MgZnGe2O6 (space group No. 146) by PBEsol -> volume 9.9 Å3/atom
Ta2VC3 (space group No. 71), +2.4% biaxial strain in the (100) plane by PET-MAD-S 1.6 (machine-learned potential) -> volume 10.8 Å3/atom
Al4PAs2Sb (space group Pmm2), on the lattice of Ga4PAs2Sb by PBEsol (remark: without LO-TO splitting) -> highest-frequency Γ mode without LO–TO splitting 414 cm⁻¹
GaBO2S (space group No. 46), +3.6% shear strain between [010] and [001] by PBEsol -> total energy per atom referenced to zero strain 0.834 meV per atom, shear component of the stress tensor 0.486 GPa
RbH8GaN4 (space group No. 85) by SevenNet-l3i5+D3(BJ) (machine-learned potential) (remark: without LO-TO splitting) -> highest-frequency Γ mode without LO–TO splitting 3478 cm⁻¹
In3GaS4 (space group I-42m) by r2SCAN -> volume 24.5 Å3/atom
BaSrF4 (space group No. 123) by GW (G0W0 from PBE) -> calculated band gap E_g 9.44 eV
KLuS2 (potassium lutetium sulfide) (space group No. 166) by PBEsol -> volume 23.9 Å3/atom [expt.: volume = 24.61 Å³/atom (301 K, diffraction)]
simple cubic germanium (space group No. 221) by GFN1-xTB (tight binding) -> G_H 26.01 GPa, E_VRH 71.80 GPa, second-order elastic constant C11 145.5 GPa, second-order elastic constant C12 77.34 GPa, second-order elastic constant C44 21.69 GPa [expt.: Ge (Fd-3m): shear modulus = 54.5 GPa (isotropic aggregate from single-crystal elastic constants), Young's modulus = 138 GPa]
dhcp copper by LDA -> electronic density of states near the Fermi level (within about 0.2 eV) 0.287 states/eV per atom, average Fermi velocity 11.34 10⁵ m/s
SiGe (space group Cm) by PBE -> calculated smallest valence-to-conduction band gap at the same k-point 0.532 eV
SnSiO4 (space group No. 3), -2.4% biaxial strain in the (100) plane by MACE-MPA-0 (machine-learned potential) -> total energy per atom referenced to zero strain 3.140 meV per atom, average in-plane normal stress (+ tensile, − compressive) -1.434 GPa